DFT results

Task: estimate the SevenNet-0 (machine-learned potential) result for Ti2TaNbBi2 (P21/m) (2 + 2 superlattice).
Answer: volume per atom 20.1 Å³/atom

Q: What does HSE06 hybrid DFT give for Sr3CaCuAgSb2 (#25) (1/1 SL)?
A: The volume per atom is 30.0 Å³/atom.

Task: estimate the SevenNet-l3i5 (machine-learned potential) result for 1T-LiTiS2 (P-3m1).
Answer: volume per atom 16.0 Å³/atom
In the lab, it shows a volume of 16.03 Å³/atom (diffraction).

Q: What does rev-vdW-DF2 give for AgF2 (#71)?
A: The volume per atom is 14.4 Å³/atom.
Measurements on AgF2 (Pbca) find a volume of 13.80 Å³/atom (diffraction).

Q: What does r2SCAN meta-GGA give for Gd2VAsO8 (#119) (1/1 SL)?
A: The volume per atom is 13.7 Å³/atom.

Q: What does PET-OMAD-S (machine-learned potential) give for MgCdTeSe (#99) (4/4 SL)?
A: The volume per atom is 24.1 Å³/atom.

Q: What does PET-MAD-S 1.6 (machine-learned potential) give for Ti6AlSn (#187) (1/1 SL)?
A: The volume per atom is 17.4 Å³/atom.

Task: estimate the GGA-PBEsol result for tetragonal CrB (I41/amd).
Answer: volume per atom 8.1 Å³/atom
Measurements on CrB (Cmcm) find a volume of 8.50 Å³/atom (diffraction).

Q: What does PET-OMat-S (machine-learned potential) give for Sc2GeTe (#166)?
A: The volume per atom is 23.5 Å³/atom.

Task: estimate the SevenNet-l3i5 (machine-learned potential) result for Sc2NiPd (#123) (2/2 SL).
Answer: volume per atom 17.1 Å³/atom

Q: What does MACE-MPA-0 (machine-learned potential) give for Nb2Pd3Pt3 (#59) (2/2 SL)?
A: The volume per atom is 15.9 Å³/atom.

Task: estimate the GGA-PBEsol result for Hf2Ir3 (#139).
Answer: volume per atom 16.6 Å³/atom

Q: What does PET-OMAD-S (machine-learned potential) give for PdAg4 (#71)?
A: The volume per atom is 16.1 Å³/atom.

Q: What does MACE-MPA-0 (machine-learned potential) give for ScCu2Ag3 (Imm2)?
A: The volume per atom is 16.8 Å³/atom.

Q: What does r2SCAN+SOC give for SrO (#194)?
A: The volume per atom is 16.9 Å³/atom.
Experiment gives SrO (Fm-3m) a volume of 17.18 Å³/atom (diffraction).

Task: estimate the r2SCAN meta-GGA result for Ba2SnPbO6 (#123) (1/1 SL).
Answer: volume per atom 14.9 Å³/atom